Calculated properties

## Al5NP3As (Imm2)
GFN1-xTB (tight binding) results
remark: without LO-TO splitting
highest phonon wavenumber at q = 0 (without LO–TO splitting): 438 cm^-1

## InGaSTe2, isolated sheet
PBEsol results
remark: without LO-TO splitting
highest phonon wavenumber at q = 0 (without LO–TO splitting): 274 cm^-1

## HfVN2 (Pmmn)
PBE results
remark: without LO-TO splitting
highest phonon wavenumber at q = 0 (without LO–TO splitting): 663 cm^-1

## M-type YTaO4
PBEsol results
remark: without LO-TO splitting
highest phonon wavenumber at q = 0 (without LO–TO splitting): 805 cm^-1
measured: highest zone-centre phonon = 825 cm⁻¹ (powder, Raman at room temperature)